Calculated properties

With DFT-PBEsol, we obtain for ScPb<sub>2</sub>NbO<sub>6</sub> (No. 25) (ε = +1.6% along [010], all other strain components zero) (remark: doubtful) a directionally averaged hole effective mass (harmonic mean) of 0.535 m₀.
With SevenNet-0 (machine-learned potential), we obtain for WCrSiN (No. 25) (remark: doubtful: it relaxed to a cell whose proportions differ from the given one's by over 8%; without LO-TO splitting) a highest phonon wavenumber at q = 0 (without LO–TO splitting) of 677 1/cm.
With GLLB-SC, we obtain for wurtzite GaP (No. 186) (+3% isotropic strain within the (0001) plane) a calculated minimum vertical band gap of 1.435 eV. Experiment gives GaP (wurtzite, P63mc) a band gap of 2.13 eV (nanostructure, 4 K).
With SevenNet-l3i5 (machine-learned potential), we obtain for Ba<sub>2</sub>PrSbO<sub>6</sub> (No. 225) (+2.4% isotropic strain within the (110) plane) an elastic strain energy of 11.29 meV per atom and a direction-averaged in-plane stress σ<sub>ip</sub> (positive for tension) of 4.316 GPa.
Calculations on δ-SbNi<sub>3</sub> with DFT-PBEsol yield a V/N of 12.4 Å³/atom. Measurements on it find a volume of 13.02 Å³/atom (diffraction).
With PBE0@PBE, we obtain for SrZrO3 (Cmcm) (-2.25% biaxial strain in the (001) plane) a calculated minimum vertical band gap of 6.058 eV.
Calculations on Mo2O5 (Cmmm) with DFT (LDA) yield a ΔH<sub>f</sub> of -2.42 eV/atom.
With PBE+D3(BJ), we obtain for ordered AlP<sub>0.875</sub>As<sub>0.125</sub> (No. 8) (remark: doubtful) a directionally averaged hole effective mass (harmonic mean) of 0.317 m₀.